DFT results

compound & space group & system & functional & remark & result & experimental value \\
\hline
Cu3Sn & P63/mmc, No. 194 & - & SCAN & - & D(E) averaged from about 0.2 eV below to about 0.2 eV above E_F 0.250 states/eV per atom & - \\
In2ZnN & Cmcm, No. 63 & ε_[100] = +3%, uniaxial & DFT (PBEsol) & - & D(E) averaged from about 0.2 eV below to about 0.2 eV above E_F 0.225 states/eV per atom; energy relative to the unstrained structure 5.684 meV atom⁻¹; longitudinal stress in uniaxial tension (+) or compression (−) 3.679 GPa & - \\
MgHgTe2 & Pmn21, No. 31 & - & PET-OMAD-S (machine-learned potential) & - & lowest q = 0 optical phonon frequency ν_opt (minus sign if imaginary) 10.06 cm^-1 & - \\
ZnPbHg6Se8 & Pm, No. 6 & - & PET-OMat-S (machine-learned potential) & - & formation energy -0.3 eV per atom & - \\
ZrTi3Se12 & Cm, No. 8 & ε_[100] = +1%, uniaxial & HSE06+D3 & - & distance from zirconium to the furthest atom in its first coordination sphere 2.890 Å; average lateral strain -0.114 % & - \\
CrSn2 & P6222, No. 180 & under biaxial strain of -1.5% in the (0001) plane & DFT (PBEsol) & - & volume 19 Å³/atom & unstrained CrSn2 (Fddd): volume = 19.68 Å³/atom (diffraction) \\
LaNiSb & P63/mmc, No. 194 & - & rMS-RPBEl & - & D(E) averaged from about 0.2 eV below to about 0.2 eV above E_F 0.500 states/eV per atom & - \\
VMoSi & Pnma, No. 62 & - & DFT (PBEsol) & - & formation energy -0.4 eV per atom & - \\
Pt4Ag3Sn & I4/mmm, No. 139 & under biaxial strain of +2.4% in the (110) plane & DFT (PBEsol) & - & reflectance at 589 nm 59.21 %; refractive index at 589 nm 2.696; imaginary part of the refractive index at 589 nm 3.575; imaginary part of the refractive index at 193 nm 1.664 & - \\
WMoRu5Ir & Amm2, No. 38 & - & DFT (r2SCAN) & - & D(E) averaged from about 0.4 eV below to about 0.4 eV above E_F 0.817 states/eV per atom & - \\
Pd3Co7 & C2/m & - & DFT (r2SCAN) & - & theoretical band gap 0.0 eV & - \\
Sc4Co3 & R-3m & - & DFT-LDA & doubtful: it includes the strain energy of another functional's geometry & formation energy -0.3 eV per atom & - \\
La2TaNbO8 & P2, No. 3 & sheared by +2.25% between the [100] and [010] axes & GW (G₀W₀@r2SCAN) & - & theoretical direct gap E_g,dir 5.638 eV & - \\
Ta3SnC4 & Pm, No. 6 & - & DFT (PBEsol) & - & volume 13 Å³/atom & - \\
Hf2Al2NbN5 & R-3m, No. 166 & - & DFT (r2SCAN) & - & ρ_calc 9.327 g/cm^3; mean nearest-neighbour (NN) spacing 2.133 Å; unit-cell edge length a 3.051 Å; lattice parameter c 38.02 Å; ⟨d⟩ from the Al site to its 6 NNs 2.096 Å & - \\
Mg2SiTe4 & I-42m, No. 121 & - & revTPSS & - & formation energy -0.5 eV per atom & - \\
Ti2AsPSe8 & C2/m, No. 12 & under biaxial strain of -3.6% in the (001) plane & mBEEF & - & D(E) averaged from about 0.4 eV below to about 0.4 eV above E_F 0.308 states/eV per atom & - \\
La3NbO7 & Cmcm, No. 63 & sheared by +1.2% between the [001] and [100] axes & hybrid DFT (HSE06) & - & theoretical direct gap E_g,dir 4.607 eV; energy relative to the unstrained structure 0.620 meV atom⁻¹; shear stress component 1.117 GPa & - \\
Ti7CoCu8 & Pmm2, No. 25 & ε_[001] = +1.5%, uniaxial & DFT (r2SCAN) & - & volume 14 Å³/atom & - \\
Sr3ZnS4 & P4/mmm, No. 123 & - & evGW0@r2SCAN & - & theoretical band gap 2.8 eV & - \\
Li4CuBr5 & R3m, No. 160 & - & SCAN & - & hole effective mass (harmonic mean over directions) 1.306 m0 & - \\
C8H6I4 & P-1, No. 2 & under an applied pressure of 6 GPa & TASK & - & m_e* 1.43 m0 & - \\
Ca2HfO4 & I4/mmm, No. 139 & - & BLYP & - & hole effective mass (harmonic mean over directions) 1.436 m0 & - \\
LiBiO3 & R3c & - & DFT (PBEsol) & - & elastic tensor component C13 62.44 GPa; elastic tensor component C33 173.3 GPa; elastic tensor component C44 79.83 GPa; isotropic Poisson ratio (VRH) 0.221; longitudinal wave speed c_L in a polycrystal 4.963 km s⁻¹; polycrystalline transverse sound velocity 2.970 km s⁻¹ & - \\